Calculated properties

LDA predicts that GeBi₂Se₄ (space group No. 166) has a density of states within about 0.2 eV of the Fermi level of 0.442 states/eV per atom, a shear modulus (Hill average) of 18.48 GPa, a Young's modulus (Hill average) of 50.03 GPa, an elastic constant C11 of 79.48 GPa, an elastic constant C12 of 34.81 GPa and an elastic constant C13 of 52.53 GPa.

MACE-MPA-0 (machine-learned potential) predicts that GeC (space group No. 8) has a volume of 12 Å³/atom.

r²SCAN gives ZrSiTe (space group P4/nmm) (remark: doubtful: it relaxed to a cell whose proportions differ from the given one's by over 8%) a bulk modulus of 44 GPa. Measurements on it find a bulk modulus of 40.9 GPa (single crystal, high-pressure single-crystal X-ray diffraction).

PBE predicts that CoRu (space group Cmme) has a volume of 13 Å³/atom.